Crystal; Symmetry; System; Method; Remark; Result; experimental value
B2 CsI(110) surface; -; t_film = 16.5 Å; PBE+rVV10L; -; theoretical energy gap 3.25 eV; bulk CsI (Pm-3m): band gap 6.2 eV
rhombohedral Zr₂V₃Fe; No. 166; Na_{Zr}, 1 out of 8; DFT-PBEsol; -; "lattice parameter a 5.178 Å; cell length c 11.88 Å; mean dopant–neighbour distance over the 16 closest atoms 3.027 Å; change in cell volume per atom 0.018 %"; -
monoclinic Hg₂SSe(010) surface; No. 8; t_film = 10.6 Å; DFT-HSE06; -; ionisation energy 5.99 eV; -
4H-Ag; -; -; DFT-PBEsol; doubtful; density of states N(E) averaged over approximately EF ± 0.4 eV 0.271 states/eV per atom; -
tetragonal PbTiO3; P4mm; neutral Pb-on-Ti antisite, 30-atom cell, from the pure elements; SevenNet-0+D3(BJ) (machine-learned potential); -; energy of formation 7.67 eV; -
rhombohedral Cr₂O₃; No. 167; Liᵢ⁰, O-rich environment, 40 atoms per supercell; DFT-PBEsol; -; energy of formation -0.20 eV; -
cubic Ru; No. 225; -; DFT-PBE; -; "lattice parameter a 3.813 Å; crystal density 12.11 g/cc; mean distance to the closest neighbouring atom 2.696 Å; minimum nearest-neighbour distance 2.696 Å"; Ru (hcp, P63/mmc): density 12.2 g/cm³ (293 K)
orthorhombic Ta₂TiC₃(001) surface; No. 71; t_film = 9.4 Å; DFT-PBE; -; "mean distance to the closest neighbouring atom 2.163 Å; slab thickness d between the centres of the outermost atoms 7.836 Å; minimum nearest-neighbour distance 2.097 Å"; -
tetragonal Ba₂MoWO₈; No. 82; -; SCAN; -; theoretical energy gap 4.57 eV; -
rhombohedral Sb₂Se₂Te; No. 160; V_{Te}⁰, (0001) biaxial strain ε = +3%, 35-atom cell, relative to the pure elements; r2SCAN+rVV10; doubtful: it includes the strain energy of another functional's geometry; energy of formation 1.56 eV; -
orthorhombic SrPbO₃; No. 74; -; AM05; -; mean atomic volume 14.9 Å^3/atom; SrPbO3 (Pnma): volume 14.54 Å³/atom (diffraction)
MgZnCd4O6; P3m1; -; MACE-MPA-0 (machine-learned potential); -; formation enthalpy -1.45 eV/atom; -